Simulation summary

Al3PAs2 (space group Imm2) by rMS-RPBEl => volume 22.6 Å³/atom
Re3Sn (space group Pm-3n, cubic) by hybrid DFT (HSE06) => volume 15.9 Å³/atom
Ru2RhNiAl4 (space group Pmm2, orthorhombic), -2% uniaxial strain along [100] by MACE-MPA-0 (machine-learned potential) => volume 13.1 Å³/atom
ZrNi2Si2 (space group I4/mmm), -0.75% uniaxial strain along [001] by hybrid DFT (HSE06) => volume 13.5 Å³/atom; vs observed: unstrained ZrNi2Si2 (I4/mmm): volume = 13.61 Å³/atom (diffraction)